Computed values

Crystal & Space group & Case & Method & Remark & Work function φ [eV] & experiment \\
\hline
1T-TaS2 & - & free-standing 2D crystal, 3 layers thick & rev-vdW-DF2 & - & 5.3 & TaS2 (P-3m1): work function = 5.2 eV \\
TiCo8 & I4/mmm & (110) surface, 10.5 Å film & r2SCAN meta-GGA & doubtful & 4.3 & - \\
AgCu5 & Amm2 & (110) surface, 4.4 Å film & HSE06 hybrid DFT & - & 4.1 & - \\
Au1 Bi2 Ni1(10-10) slab & P-3m1, trigonal & 11.3 Å thick film & HSE06 hybrid DFT & - & 4.2 & - \\
In2 O1 Ti6(111) slab & Fm-3m, cubic & 4.8 Å thick film & r2SCAN+rVV10 & - & 4.6 & - \\
Ag2 Cu5(11-20) slab & R-3m, rhombohedral & 5.3 Å thick film & DFT (PBEsol) & - & 4.4 & - \\
Co1 Cu2(001) slab & P2/m, monoclinic & 6.2 Å thick film & HSE06 hybrid DFT & doubtful: the run may have ended in a false, metastable or unconverged electronic or spin state & 4.9 & - \\
Br6 K2 Os1(001) slab & C2/m, monoclinic & 11.9 Å thick film & optPBE-vdW & - & 5.3 & - \\
Mg4PdBi & - & (001) film, about 10 Å thick (on the ordered crystal's own axes) & DFT (PBEsol) & - & 3.7 & - \\
Mo5 Ti3(010) slab & C2/m, monoclinic & 6.7 Å thick film & r2SCAN+D3(BJ)-ATM & - & 4.7 & - \\
Ni1 Ru1 Y2(110) slab & P4/mmm, tetragonal & 9.5 Å thick film & DFT (PBEsol) & - & 3.5 & - \\
Hf8 Sn1(100) slab & I4/mmm, tetragonal & 9.5 Å thick film & r2SCAN+SOC & - & 3.5 & - \\
BaFe2H6 & - & (10-11) film, about 9 Å thick (on the ordered crystal's own axes) & DFT (PBEsol) & - & 3.6 & - \\
Au4 Mg1 Ti1(010) slab & Cmmm, orthorhombic & 12.9 Å thick film & r2SCAN meta-GGA & - & 4.9 & - \\
In1 Pt3(0001) slab & P63/mmc, hexagonal & 4.6 Å thick film & HSE06 hybrid DFT & - & 5.1 & - \\
Au5 La1 Y4(110) slab & P4/mmm, tetragonal & 7.5 Å thick film & DFT (PBEsol) & - & 3.3 & - \\
C5 Nb1 Ta2 V2(110) slab & I4/mmm, tetragonal & 4.3 Å thick film & r2SCAN+SOC & - & 3.5 & - \\
IrRhZnSi & F-43m & (110) surface, 10.4 Å film & optB86b-vdW & - & 5.2 & - \\
Mo3 Ta2(0001) slab & R-3m, rhombohedral & 13.9 Å thick film & AM05 & - & 3.4 & - \\
S1 Te1 W1 & - & In on the W site (6-fold site) in a sheet, 1/12 substitution & DFT (PBEsol) & - & 4.7 & - \\
Cu1 Ta1(101) slab & P4/nmm, tetragonal & 10.4 Å thick film & r2SCAN meta-GGA & - & 4.6 & - \\
Ga4 Mg1 Sr1(10-10) slab & P6/mmm, hexagonal & 11.8 Å thick film & mBEEF & - & 4.2 & - \\
Hf2 Si1(10-10) slab & P-62m, hexagonal & 6.3 Å thick film & v2-sregTM & - & 4.1 & - \\
Au2 La1 Ni1(001) slab & Cmcm, orthorhombic & 11.2 Å thick film & r2SCAN meta-GGA & - & 4.4 & - \\